Computed values

With r2SCAN, we obtain for Ba3Au2Cd2As4 (P-3m1) (remark: without LO-TO splitting) a highest-frequency Γ mode without LO–TO splitting of 169 cm^-1.

With PBEsol, we obtain for TiZrSi (#139) (+1.2% equibiaxial strain in (001)) (remark: without LO-TO splitting) a highest-frequency Γ mode without LO–TO splitting of 342 cm^-1.

With HSEsol, we obtain for Cr2Ta3 (#139) (remark: without LO-TO splitting) a highest-frequency Γ mode without LO–TO splitting of 297 cm^-1.

Calculations on magnesite (MgCO3) (-1.5% equibiaxial strain in (0001)) with PBEsol (remark: without LO-TO splitting) yield a highest-frequency Γ mode without LO–TO splitting of 1462 cm^-1. Measurements on unstrained MgCO3 (R-3c) find a highest zone-centre phonon of 1446 cm⁻¹ (single crystal, Raman).

Calculations on AlSe (Fm-3m) with LDA (remark: without LO-TO splitting) yield a highest-frequency Γ mode without LO–TO splitting of 152 cm^-1.

With LDA+U, we obtain for PtO2 (P-3m1) (on the lattice of NiO2) (remark: doubtful: it relaxed to a cell whose proportions differ from the given one's by over 8%; without LO-TO splitting) a highest-frequency Γ mode without LO–TO splitting of 646 cm^-1. Experiment gives unstrained PtO2 (α, P-3m1) a highest zone-centre phonon of 560 cm⁻¹ (Eg, highest of Raman-active modes only, Raman scattering).

With r2SCAN+rVV10, we obtain for WMo3Te8 (Imm2) (-1.5% biaxial strain in the (010) plane) (remark: without LO-TO splitting) a highest-frequency Γ mode without LO–TO splitting of 294 cm^-1.

With PBEsol, we obtain for CsRbBi2S4 (C2) (remark: without LO-TO splitting) a highest-frequency Γ mode without LO–TO splitting of 297 cm^-1.

Calculations on B2NP (P-4m2) with PBEsol+D4 (remark: without LO-TO splitting) yield a highest-frequency Γ mode without LO–TO splitting of 985 cm^-1.

With GFN1-xTB (tight binding), we obtain for Ga3AlNP3 (Pmm2) (remark: without LO-TO splitting) a highest-frequency Γ mode without LO–TO splitting of 419 cm^-1.

Calculations on MoP2 (Cmc21) (-1.5% uniaxial strain along [100]) with PET-OMat-S (machine-learned potential) (remark: without LO-TO splitting) yield a highest-frequency Γ mode without LO–TO splitting of 500 cm^-1.

Calculations on CuNaS (#187) with PBEsol (remark: without LO-TO splitting) yield a highest-frequency Γ mode without LO–TO splitting of 283 cm^-1.

Calculations on AlB2-type CaSi2 (P = 2.5 GPa) with HISS (remark: without LO-TO splitting) yield a highest-frequency Γ mode without LO–TO splitting of 499 cm^-1. In experiments on CaSi2 (layered Zintl phase, R-3m) at ambient pressure, the highest zone-centre phonon is 415 cm⁻¹ (powder, Raman spectroscopy).

With PBEsol, we obtain for TiGe (#198) (with the lattice vectors of CrGe) (remark: without LO-TO splitting) a highest-frequency Γ mode without LO–TO splitting of 412 cm^-1.

With PET-OMat-S (machine-learned potential), we obtain for Zn3Pd3Mg5Lu (#44) (remark: without LO-TO splitting) a highest-frequency Γ mode without LO–TO splitting of 258 cm^-1.

With HSE06, we obtain for Ga4AsPSb2 (#82) (remark: without LO-TO splitting) a highest-frequency Γ mode without LO–TO splitting of 345 cm^-1.